DFT results

MgNiO2 (space group #227); PW91; magnetic moment: 0.50 μB/atom
Co3Pd (space group #12), spins ferromagnetic; RPBE; magnetic moment: 1.38 μB/atom
FeNiSbBr (space group #156); DFT (LDA); magnetic moment: 0.50 μB/atom
La2Mn3Ir3Ge4 (space group #10), -0.75% biaxial strain in the (001) plane; DFT-PBE; magnetic moment: 0.58 μB/atom
CrWN2 (space group #187), -0.5% biaxial strain in the (0001) plane; revPBE; magnetic moment: 0.28 μB/atom
TiFe2Co2Ni7 (space group #115); vdW-DF-cx; magnetic moment: 0.90 μB/atom
MoReTe4 (space group #187); DFT (LDA); magnetic moment: 0.01 μB/atom
Mn2NiHgAl4 (space group #47); DFT-PBEsol; magnetic moment: 0.53 μB/atom
CoTa2O6 (space group #12), -1.6% biaxial strain in the (001) plane; DFT-PBEsol; magnetic moment: 0.33 μB/atom
Ni5Au2 (space group #12), -3% biaxial strain in the (001) plane; DFT-PBEsol; magnetic moment: 0.39 μB/atom
VNiGeSi (space group #31); LAK; magnetic moment: 0.26 μB/atom
CrNiCl6 (space group #146); DFT-PBE (remark: not the ground state; doubtful: the run may have ended in a false, metastable or unconverged electronic or spin state); magnetic moment: 0.00 μB/atom
tetrataenite (NiFe), +0.5% biaxial strain in the (001) plane; DFT (r2SCAN); magnetic moment: 1.77 μB/atom [lab value: unstrained NiFe (alloy, Fm-3m): saturation moment per atom 1.64 μB (magnetic induction)]
MnI2 (space group #12), +3.6% uniaxial strain along [010], other dimensions held; rev-vdW-DF2; magnetic moment: 0.00 μB/atom
Fe2PtPd (space group #65), on the lattice of Fe2PtNi; DFT-PBEsol; magnetic moment: 1.54 μB/atom
MnCl2 (space group #12), +2.4% biaxial strain in the (001) plane; DFT-PBEsol; magnetic moment: 0.00 μB/atom
Ni (space group Fm-3m); DFT-PBEsol; magnetic moment: 0.65 μB/atom [lab value: saturation moment per atom 0.61 μB (fcc)]
FeCoPt3Ni3 (space group P-4m2); DFT (r2SCAN); magnetic moment: 1.08 μB/atom
MnCoGe (space group #194); DFT-PBEsol; magnetic moment: 0.95 μB/atom [lab value: saturation moment per atom 0.9267 μB (hexagonal Ni2In-type, literature measurement)]
Ni3FeGaGe3 (space group Pmc21); DFT-PBE; magnetic moment: 0.13 μB/atom
TiReSe4 (space group #187), on the lattice of WReSe4; DFT-PBE; magnetic moment: 0.09 μB/atom
L12 Ni3Ga; DFT-PBEsol; magnetic moment: 0.18 μB/atom [lab value: Ni3Ga (Pm-3m): saturation moment per atom 0.122 μB (doped with 1 at.% Fe; printed per Fe atom, magnetization)]
Mn3CoPdNi (space group P4mm); DFT-PBEsol; magnetic moment: 2.26 μB/atom
CoNi3O4 (space group Cmmm), +1% uniaxial strain along [001]; AM05; magnetic moment: 0.85 μB/atom
Co3Pt2Ni3 (space group #6), +3% uniaxial strain along [010]; revPBE; magnetic moment: 0.99 μB/atom
FeCl3, sheet; rSCAN (remark: not the ground state); magnetic moment: 1.25 μB/atom
MnPS3 (space group #12), +2.25% uniaxial strain along [010]; DFT (r2SCAN); magnetic moment: 0.00 μB/atom
Fe3Co2 (space group #69); DFT-PBEsol; magnetic moment: 2.12 μB/atom
Fe3Pt2 (space group I4/mmm); DFT-PBEsol; magnetic moment: 1.81 μB/atom
SnCoO2 (space group #47); RPBE; magnetic moment: 0.00 μB/atom
RbSrVO4 (space group #19); DFT (r2SCAN); magnetic moment: 0.00 μB/atom
Fe6CoNi (space group #38); DFT-PBE; magnetic moment: 2.17 μB/atom